Simulation summary

1. AgNaGe (#62): DFT (r2SCAN) crystallographic density Dx 5.46 g/cm³, E_hull (compound itself excluded from the hull) 111 meV atom⁻¹, cohesive energy Ec 2.64 eV per atom, density of states at the Fermi level 0.28 per eV per atom
2. RuSc6La17O36 (#1): DFT (r2SCAN) atomic volume 16.4 Å^3/atom
3. orthorhombic scandium molybdate, (100) surface: DFT (r2SCAN) r2SCAN energy change on adsorption of H2 without dissociation -0.14 eV
4. In2Zn5Ba3O11 (#216): DFT (r2SCAN) atomic volume 14.2 Å^3/atom [experiment: volume 14.19 Å³/atom (diffraction)]
5. Tc2MoTi (#225), (211) surface: r2SCAN+rVV10 work function Φ 4.06 eV
6. InDy4Se3 (#139): r2SCAN+rVV10 ΔEf -1.71 eV per atom
7. Ga2SnTe (I-42d): hybrid DFT (HSE06) calculated minimum direct band gap 0.69 eV
8. SnTi3O8 (#71): hybrid DFT (HSE06) calculated minimum direct band gap 3.44 eV, crystallographic density Dx 5.03 g/cm³, E_hull (compound itself excluded from the hull) 50 meV atom⁻¹
9. Mn2CuF9 (#164): DFT (r2SCAN) B0 109 GPa
10. SnIn2ZnO6 (#146): hybrid DFT (HSE06) calculated minimum direct band gap 3.02 eV, crystallographic density Dx 7.05 g/cm³, E_hull (compound itself excluded from the hull) 47 meV atom⁻¹
11. K2NiF4-type barium orthostannate: DFT (r2SCAN) (remark: without LO-TO splitting) maximum zone-center phonon frequency (no LO-TO splitting) 602 cm-1
12. HfGeSe (P4/nmm): DFT-PBEsol B0 123 GPa